First-principles data

AlGa2InS6 (space group R3) by SevenNet-0 (machine-learned potential) -> enthalpy of formation -0.60 eV/atom
Zn3Cd3S5Se (space group Cm), +1% (001) biaxial strain by Stillinger-Weber (force field) -> cell volume per atom 23.1 Å³/atom
arsenopyrite (iron arsenic sulfide), -4.5% (100) biaxial strain by r2SCAN (remark: doubtful) -> electron band mass 1.99 mₑ
VCrAs2Cl2 (space group P-6m2), +1% [11-20] uniaxial strain by rev-vdW-DF2 (remark: doubtful) -> density of states N(E) averaged over approximately EF ± 0.4 eV 0.559 states/eV per atom, maximum local spin moment 0.707 μ_B, E_strained − E_unstrained -4.031 meV/atom
MgTa2O6 (magnesium tantalate) (space group P-421m) by SevenNet-0 (machine-learned potential) (remark: without LO-TO splitting) -> highest phonon wavenumber at q = 0 (without LO–TO splitting) 863 cm-1
Al3PAs2 (space group I-4m2) by r²SCAN+rVV10 -> bulk modulus 83 GPa
HgCd5Se6 (space group P3m1) by PBEsol -> cell volume per atom 28.3 Å³/atom
B1 zirconium carbide, under an applied pressure of 5 GPa by PET-MAD-S 1.6 (machine-learned potential) -> cell volume per atom 12.9 Å³/atom [experimental value: ZrC (Fm-3m) at ambient pressure: volume 12.98 Å³/atom (298 K, diffraction)]
Sn2As2O7 (space group P21/c) by PBE -> reciprocal of the direction-averaged inverse hole effective mass 1.754 mₑ
t-zirconia, +1% [001] uniaxial strain by PBE -> theoretical band gap 4.12 eV [experimental value: unstrained ZrO2 (tetragonal, P42/nmc): band gap 5.8 eV]
α-PbO2-type germanium dioxide (space group Pbcn) by revPBE+D3 -> theoretical band gap 1.17 eV [experimental value: GeO2 (rutile, P42/mnm): band gap 4.68 eV]
BaNi2GePb (space group I4mm) by r2SCAN -> density of states N(E) averaged over approximately EF ± 0.2 eV 0.628 states/eV per atom
Ba2FeNbO6 (barium iron niobate) (space group Amm2), AFM, alternating (100) planes by HSE06 -> maximum local spin moment 4.041 μ_B
Pb5Mg3Se2Te6 (space group Cm) by LDA -> electron band mass 0.25 mₑ
RuZrPbSrO6 (space group Pmmm) by PBEsol -> ρ 7.452 g/cm³, average distance from each atom to its closest neighbor 2.146 Å, unit-cell parameter a 4.006 Å, b-axis lattice constant 5.638 Å, unit-cell edge length c 5.753 Å, mean Pb-site bond distance (CN = 12) 2.853 Å
HfSTe, 2D slab by r2SCAN -> ionisation energy 5.71 eV
Pd2BaP2 (space group P4/mmm), under an applied pressure of 0.5 GPa by PBE -> unit-cell parameter a 4.292 Å, unit-cell edge length c 5.666 Å, ρ 6.556 g/cm³, average distance from each atom to its closest neighbor 2.634 Å, min. P–1NN distance 2.402 Å, longest P bond length in the first coordination shell 2.459 Å [experimental value: Pd2BaP2 (CeMg2Si2 type, P4/mmm) at ambient pressure: a = 4.256, c = 5.647 Å (powder)]
OsPAs (space group Pmn21), under an applied pressure of 6 GPa by MACE-MPA-0 (machine-learned potential) -> cell volume per atom 15.6 Å³/atom
Nb5C2N3 (space group R-3m), at 8 GPa by PBE -> density of states N(E) averaged over approximately EF ± 0.2 eV 0.426 states/eV per atom
CuSnO2 (space group I4mm) by LDA (remark: doubtful) -> net spin moment 0.00 Bohr magnetons per atom
GaIn3TeSe3 (space group P3m1), +2.4% (0001) biaxial strain, out-of-plane dimension fixed by HSE06 (remark: doubtful: the step to a band edge, which was taken from another method's bands, may not hold here) -> theoretical Eg^dir 0.363 eV
ordered Ge0.5Si0.5N (space group P3m1) by PET-OMat-S+D3(BJ) (machine-learned potential) -> enthalpy of formation -0.59 eV/atom
AgMg (space group R-3m), -3% (0001) biaxial strain by SevenNet-l3i5 (machine-learned potential) -> E_strained − E_unstrained 9.175 meV/atom, direction-averaged in-plane stress σip (positive for tension) -2.744 GPa
PtCu6 (space group R-3m), -3% biaxial strain in the (0001) plane by GFN1-xTB (tight binding) -> E_strained − E_unstrained 10.33 meV/atom, direction-averaged in-plane stress σip (positive for tension) -4.271 GPa
ordered SnS0.5Se0.5 (space group Amm2), -3% (001) biaxial strain by rev-vdW-DF2 -> E_strained − E_unstrained 19.10 meV/atom, direction-averaged in-plane stress σip (positive for tension) -3.999 GPa
Al5Cu (space group P-3m1), -1.5% [0001] uniaxial strain by MACE-MPA-0 (machine-learned potential) -> cell volume per atom 15.5 Å³/atom
Zn3Cd2Mg3Se8 (space group Cmm2) by GLLB-SC -> reciprocal of the direction-averaged inverse hole effective mass 0.424 mₑ
CdSrBaO3 (space group Imm2) by CHGNet 0.3.0 (machine-learned potential) (remark: without LO-TO splitting) -> highest phonon wavenumber at q = 0 (without LO–TO splitting) 480 cm-1
Al2AsSb (space group P-4m2) by PBE+D3(BJ) -> cell volume per atom 25.8 Å³/atom
Zn6MgSe7 (space group R3m), +1.6% (0001) biaxial strain by PBE+D3(BJ) -> electron band mass 0.10 mₑ
Ga4Na (space group I4/mmm) by PBEsol -> cell volume per atom 19.9 Å³/atom [experimental value: volume 19.96 Å³/atom (diffraction)]
CoFe2Mn (space group C2/m), -3.6% [100] uniaxial strain by PBE -> density of states N(E) averaged over approximately EF ± 0.2 eV 0.995 states/eV per atom, spin polarisation of the electronic states near the Fermi level 29.58 %, maximum local spin moment 2.360 μ_B, uniaxial stress (tension positive) -10.23 GPa